Simulation summary

* AlB2 (space group P6/mmm): DFT-PBEsol wavenumber of the lowest-lying optical phonon at the Brillouin zone centre (negative if imaginary) 300.9 cm-1
* Ge3Si3N8 (space group Pm), (001) biaxial strain, ε = -0.75%: DFT-r2SCAN E_strain 1.896 meV atom⁻¹, mean in-plane normal stress in the tension-positive convention -3.236 GPa
* w-BN (space group P63mc), +2% biaxial strain in the (0001) plane: DFT (LDA) average volume per atom 6 Å³/atom [experimental value: unstrained BN (F-43m): volume = 5.91 Å³/atom (diffraction)]
* AlN (space group P6_3/mmc): DFT (LDA) theoretical lowest direct band-gap energy E_dir 2.819 eV [experimental value: AlN (F-43m): smallest direct gap = 5.93 eV (film, spectroscopic ellipsometry)]
* cubic BaTiO3 (space group Pm-3m), (111) biaxial strain, ε = +1.2%: PET-OMat-S (machine-learned potential) E_strain 4.131 meV atom⁻¹, mean in-plane normal stress in the tension-positive convention 4.116 GPa
* KLaZr2O6 (space group Fm-3m): LDA+U modulus of rigidity (Hill average) 94.68 GPa, Young's modulus (Voigt–Reuss–Hill average) 242.2 GPa, single-crystal elastic constant C11 378.6 GPa, single-crystal elastic constant C12 84.40 GPa, single-crystal elastic constant C44 69.97 GPa
* β-CuCNS (space group P6_3mc): DFT-PBEsol wavenumber of the lowest-lying optical phonon at the Brillouin zone centre (negative if imaginary) 17.70 cm-1
* Mg2SiO4 (space group P-3m1), pressurized to 7.5 GPa: PBE+D3(BJ) (remark: doubtful: it includes the strain energy of another functional's geometry) enthalpy difference with respect to the Pnma structure 67.80 meV atom⁻¹
* ScInN2 (space group R-3m), uniaxial strain ε = -1.5% along [0001]: DFT-PBEsol mean strain normal to the load axis 0.321 %
* WC-type MoN, uniaxial strain ε = -1% along [1-100]: PET-MAD-S 1.6 (machine-learned potential) wavenumber of the lowest-lying optical phonon at the Brillouin zone centre (negative if imaginary) 302.2 cm-1
* Bi2Sr2CdCu2O8 (space group I4/mmm): DFT (LDA) (remark: doubtful) average DOS within approximately ±0.4 eV of the Fermi level 0.173 states/eV per atom
* ZrSSe, 2D sheet, at the lattice parameters of MoSSe: DFT-PBE average DOS within approximately ±0.2 eV of the Fermi level 0.759 states/eV per atom